Computed values

Formula & Symmetry & Case & experiment & Functional & Remark & Result \\
\hline
PbHgMn$_4$ & P$\bar{6}$m2 & - & - & PBEsol & - & net moment 0.0 μB per atom \\
VTaN$_2$ & P3m1 & -3% equibiaxial strain in (0001) & - & PBE & - & lattice constant a 3.002 Å; lattice constant c 5.898 Å; density 9.379 g/cm³; mean distance to the nearest neighbour 1.901 Å; shortest distance from Ta to its first shell of neighbours 2.013 Å; longest distance from Ta to its first shell of neighbours 2.118 Å \\
tetragonal SiS$_2$ & - & +0.75% equibiaxial strain in (001) & - & GW (G0W0@PBE) & - & calculated band gap 4.1 eV \\
WHfS$_8$ & P422 & - & - & MACE-MPA-0 (machine-learned potential) & - & volume 20 Å³ per atom \\
Ag$_5$PS$_4$Cl$_2$ & Amm2 & - & volume = 21.53 Å³/atom (diffraction) & r2SCAN & - & volume 21 Å³ per atom \\
Rb4GeS4 & P-43m & -1.5% biaxial strain in the (001) plane & - & HSE06@PBE & - & calculated band gap 3.4 eV \\
Sn$_2$Au$_3$In$_2$ & C2/m & - & - & WC & - & density of states within about 0.2 eV of the Fermi level 0.457 states/eV per atom \\
Sn$_2$MnBa & I4/mmm & - & - & PBEsol & - & volume 29 Å³ per atom \\
HfN & P63/mmc & - & - & r2SCAN & - & lowest optical phonon at the zone centre (negative if imaginary) 128.8 cm⁻¹ \\
Ge$_4$SSe$_3$ & Pm & - & - & GLLB-SC & - & hole mass (harmonic mean over directions) 1.251 m_e \\
TiSe & P63/mmc & +1.2% biaxial strain in the (0001) plane & - & r2SCAN+rVV10 & - & density of states within about 0.2 eV of the Fermi level 0.685 states/eV per atom; energy relative to the unstrained cell 2.697 meV/atom; mean in-plane stress, positive in tension 2.043 GPa \\
wurtzite ZnTe & - & +1.5% equibiaxial strain in (0001) & unstrained ZnTe (F-43m): highest zone-centre phonon = 176.8 cm⁻¹ (inelastic neutron scattering at room temperature) & PBEsol & without LO-TO splitting & top optical phonon 176 cm⁻¹ \\
In$_2$Ba & P4/nmm & - & - & RPBE & doubtful & shear modulus (Hill average) 14.82 GPa; Young's modulus (Hill average) 37.43 GPa; elastic constant C11 48.51 GPa; elastic constant C12 16.79 GPa; elastic constant C13 15.33 GPa; elastic constant C33 45.26 GPa \\
Au3In2Ag & C2/m & at 4 GPa & - & r2SCAN+rVV10 & - & calculated band gap 0.0 eV \\
TiHfO4 & F-43m & -0.5% biaxial strain in the (001) plane & - & LDA & - & energy relative to the unstrained cell 0.237 meV/atom; mean in-plane stress, positive in tension -0.290 GPa \\
GaCuCaP$_2$ & I$\bar{4}$m2 & - & - & WC & without LO-TO splitting & top optical phonon 294 cm⁻¹ \\
NiHfGeSi & Pm & +2.4% equibiaxial strain in (001) & - & PBE & - & density of states within about 0.2 eV of the Fermi level 0.550 states/eV per atom; mean in-plane stress, positive in tension 3.143 GPa \\
wurtzite ZnSe & P63mc & +2% biaxial strain in the (0001) plane & - & PBEsol+D3 & - & energy relative to the unstrained cell 7.123 meV/atom; mean in-plane stress, positive in tension 2.460 GPa \\
ferroelectric LiNbO3 & R3c & +1.2% uniaxial strain along [0001] & unstrained LiNbO3 (R3c): volume = 10.55 Å³/atom (diffraction) & PBE & - & volume 11 Å³ per atom \\
SnZnTi$_4$N$_2$ & P$\bar{6}$m2 & -0.5% equibiaxial strain in (0001) & - & LDA & - & density of states within about 0.2 eV of the Fermi level 0.551 states/eV per atom; energy relative to the unstrained cell 0.859 meV/atom; mean in-plane stress, positive in tension -1.500 GPa \\
Sn2Si3Ge5 & R3m & -0.75% biaxial strain in the (11-20) plane & - & PET-OMat-S (machine-learned potential) & - & volume 25 Å³ per atom \\
In$_3$ScO$_6$ & R3 & +1.6% biaxial strain parallel to (0001), zero out-of-plane strain & - & PBE0 & - & calculated band gap 4.0 eV \\
BiIn & P4/nmm & +2.4% [001] uniaxial strain, lateral dimensions fixed & - & PBE & - & lowest optical phonon at the zone centre (negative if imaginary) 39.59 cm⁻¹ \\
Hf$_3$Sr$_2$BaO$_9$ & Cmmm & - & - & PBE & - & volume 14 Å³ per atom \\